Calculated properties

formula & symmetry & system & functional & result & measured \\
\hline
BaCoO2 & P3121 & transition: Néel & HSE06 fit to orders & mean-field Néel temperature T_N from HSE06 energy mapping 293 K; θ_CW (HSE06, fit to magnetic configurations) -310 K; width of the magnon spectrum from mapping HSE06 energies of magnetic orders onto a spin model 50 meV; spin-wave velocity v_sw from exchange constants fitted to magnetic orders in HSE06 16.9 km/s & - \\
FeOCl & Pmmn & transition: Néel & HSE06 fit to orders & mean-field Néel temperature T_N from HSE06 energy mapping 372 K; θ_CW (HSE06, fit to magnetic configurations) -414 K & - \\
iron(III) antimonate (FeSbO₄) & I4₁md & transition: Néel & HSE06 fit to orders & mean-field Néel temperature T_N from HSE06 energy mapping 314 K; θ_CW (HSE06, fit to magnetic configurations) -433 K; width of the magnon spectrum from mapping HSE06 energies of magnetic orders onto a spin model 34 meV; spin-wave velocity v_sw from exchange constants fitted to magnetic orders in HSE06 10.3 km/s & - \\
RuZnLaBaO₆ & P1 & transition: Néel & HSE06 fit to orders & mean-field Néel temperature T_N from HSE06 energy mapping 28 K; θ_CW (HSE06, fit to magnetic configurations) -75 K; width of the magnon spectrum from mapping HSE06 energies of magnetic orders onto a spin model 9 meV; spin-wave velocity v_sw from exchange constants fitted to magnetic orders in HSE06 5.5 km/s & - \\
VAlO₃ & R3̄ & transition: Néel & HSE06 fit to orders & mean-field Néel temperature T_N from HSE06 energy mapping 160 K; θ_CW (HSE06, fit to magnetic configurations) -204 K; width of the magnon spectrum from mapping HSE06 energies of magnetic orders onto a spin model 40 meV; spin-wave velocity v_sw from exchange constants fitted to magnetic orders in HSE06 14.8 km/s & - \\
CsYMnSe3 & Cmcm & transition: Néel & HSE06 fit to orders & mean-field Néel temperature T_N from HSE06 energy mapping 146 K; θ_CW (HSE06, fit to magnetic configurations) -195 K; width of the magnon spectrum from mapping HSE06 energies of magnetic orders onto a spin model 18 meV; spin-wave velocity v_sw from exchange constants fitted to magnetic orders in HSE06 11.2 km/s & - \\
CrAlCa₂O₅ & Ima2 & transition: Néel & HSE06 fit to orders & mean-field Néel temperature T_N from HSE06 energy mapping 306 K; θ_CW (HSE06, fit to magnetic configurations) -330 K; width of the magnon spectrum from mapping HSE06 energies of magnetic orders onto a spin model 52 meV; spin-wave velocity v_sw from exchange constants fitted to magnetic orders in HSE06 22.3 km/s & - \\
MoO₅P & Cc & transition: Néel & HSE06 fit to orders & mean-field Néel temperature T_N from HSE06 energy mapping 26 K; θ_CW (HSE06, fit to magnetic configurations) -30 K; width of the magnon spectrum from mapping HSE06 energies of magnetic orders onto a spin model 14 meV; spin-wave velocity v_sw from exchange constants fitted to magnetic orders in HSE06 7.0 km/s & MoO5P (P4/n): Curie-Weiss temperature -4 K (give or take 1, in the basal plane, from the magnetic susceptibility, on a single crystal) \\
nickel tellurite (NiTeO₃) & Pnma & transition: Néel & HSE06 fit to orders & mean-field Néel temperature T_N from HSE06 energy mapping 88 K; θ_CW (HSE06, fit to magnetic configurations) -85 K; width of the magnon spectrum from mapping HSE06 energies of magnetic orders onto a spin model 23 meV; spin-wave velocity v_sw from exchange constants fitted to magnetic orders in HSE06 8.7 km/s & - \\
CrOF & Pmmn & transition: Néel & HSE06 fit to orders & mean-field Néel temperature T_N from HSE06 energy mapping 98 K; θ_CW (HSE06, fit to magnetic configurations) 92 K; width of the magnon spectrum from mapping HSE06 energies of magnetic orders onto a spin model 29 meV; spin-wave velocity v_sw from exchange constants fitted to magnetic orders in HSE06 1.4 km/s & - \\